Calculated properties

crystal; space group; case; theory; remark; result; expt.
gallium nitride; -; -; r2SCAN; -; bulk modulus 197 GPa; bulk modulus 194 GPa (hexagonal, Voigt average of measured single-crystal stiffnesses)
CdI2-type germanium diiodide; P-3m1; -; HSE06, on the structure from r2SCAN+rVV10; -; ε∞ (HSE06) 7.03; -
rhombohedral AsBeInTe; R3m; -; r2SCAN+rVV10; -; volume per atom 25 A^3/atom; -
triclinic K2NaO8TlZn6; P1; -; r2SCAN; -; crystal density 5.28 g/cm3; -
Mn5FeBi3Sb3; R3; -; r2SCAN; -; "shear modulus 31 GPa; tensile modulus 79 GPa"; -
Cu2CdGeTe4; I-42m; -; r2SCAN+rVV10; -; bulk modulus 54 GPa; -
monoclinic ordered Ge0.75Si0.25O2; C2/m; -; r2SCAN; -; "shear modulus 165 GPa; tensile modulus 410 GPa"; -
orthorhombic Mg2N3Ta; Cmc21; -; r2SCAN; -; static dielectric constant κ 9; -
TaNbN2; Pm; -; r2SCAN; -; enthalpy of formation -1.3 eV atom⁻¹; -
cubic perovskite CsCdBr3; Pm-3m; -; HSE06; -; calculated band gap 1.9 eV; CsCdBr3 (P63/mmc): optical gap 4.1 eV (experimental value quoted from earlier work)
tetragonal AuMn2; I4/mmm; -; r2SCAN; -; "crystal density 10.88 g/cm3; decomposition energy ΔEd (compound minus competing phases) -74 meV per atom; cohesive energy (E_coh) 3.64 eV atom⁻¹; density of states at the Fermi energy 0.24 per eV per atom"; -
tetragonal Cd2CuS6Sb2Tl; I-42m; temperature: 300; HSE06; -; lattice thermal cond. κ_latt ∥ c (T = 300 K, HSE06, Boltzmann eq.) 0.47 W m-1 K-1; -
tetragonal AgBS2; I-42d; wavelength: 355, thickness: 2000, diameter: 80, bias: 5, gap: HSE06, bands: semilocal; AMSET (on r2SCAN's bands); -; "photodiode electron mobility μn 158.0 cm²/(V s); hole mobility in the photodiode 32.9 cm²/(V s)"; -
hexagonal barium platinate; P63cm; -; HSE06; -; calculated band gap 3.8 eV; -
(21-30) hexagonal Ir2Sb3 surface; P63/mmc; -; PBEsol; -; specific surface energy 0.8 J m⁻²; -
baddeleyite titanium dioxide; -; -; r2SCANh; -; calculated band gap 3.6 eV; TiO2 (phase not stated): band gap 3.0 eV (298 K)
(211) tetragonal NaOSbSr2 surface; P4/mmm; -; r2SCAN+rVV10; -; specific surface energy 0.9 J m⁻²; -
orthorhombic O8Sr3Ti3; Pmma; -; r2SCAN; the magnetic order is undecided; magnetic moment per atom 0.0 μB/atom; -
trigonal AlGe2Ir2; P3m1; -; r2SCAN+rVV10; -; magnetic moment per atom 0.0 μB/atom; -
orthorhombic Au3Si12Sr8; Cmm2; -; a learned potential, on a structure that the potential relaxed and DFT didn't; -; "volume of the MLFF-optimized structure without DFT optimization 23.78 A^3/atom; MLIP formation energy (MLIP-relaxed structure, no DFT relaxation) -0.561 eV atom⁻¹; MLP-predicted formation energy with respect to competing phases for a structure relaxed by the MLP only, without DFT 20 meV per atom"; -
hexagonal C4MoSc2V; P-6m2; -; r2SCAN; -; "shear modulus 153 GPa; tensile modulus 375 GPa"; -
orthorhombic NbO11Ta3Tl2; C2221; -; r2SCAN; -; "crystal density 9.28 g/cm3; decomposition energy ΔEd (compound minus competing phases) 32 meV per atom; cohesive energy (E_coh) 6.53 eV atom⁻¹"; -
orthorhombic Ge13Y5; Cmme; -; r2SCAN; -; volume per atom 21 A^3/atom; -
cubic Co16Pt13; I-43m; -; r2SCAN; -; enthalpy of formation -0.1 eV atom⁻¹; -